Computed values

Compound, Space group, Case, observed, Functional, Result
YB, P6_3/mmc, -, -, r2SCAN+rVV10, energy of formation -0.4 eV/atom
CuBe4Al, F-43m, -, -, DFT-r2SCAN, density 3.69 g/cm³; energy above competing phases 6 meV/atom; cohesive energy 3.87 eV/atom; states at Fermi level 0.12 per eV per atom
Ag3Sn2Si3P6, I-43m, -, volume = 19.60 Å³/atom (diffraction), HSEsol, volume 20 Å³/atom
Lu2CrTh3O12, P-42m, -, -, Boltzmann equation in r2SCAN, "share of the lattice thermal conductivity that is tunnelling between modes at 300 K by the Boltzmann equation in r2SCAN 18.88 %; mean width of the phonons, as a share of their frequency, in r2SCAN at 300 K 2.9 %; mean lattice thermal conductivity at 300 K by the Boltzmann equation in r2SCAN 5.47 W/(m K)"
ordered CsGe0.5Si0.5, I-4c2, -, -, DFT-HSE06, calculated band gap 1.6 eV
ordered ZnSe0.875S0.125, F-43m, -, -, r2SCANh, "electronic permittivity 5.93; lowest optical vibration at Γ 57 cm⁻¹; highest vibration at Γ, with the longitudinal shift 294 cm⁻¹"
ordered Cd0.5Zn0.5O, Pna2_1, (210) surface plane, -, DFT-r2SCAN, surface energy 1.0 J/m2
K5MnZrNbO5F6, P-421m, -, -, r2SCAN+rVV10, calculated least direct gap 1.78 eV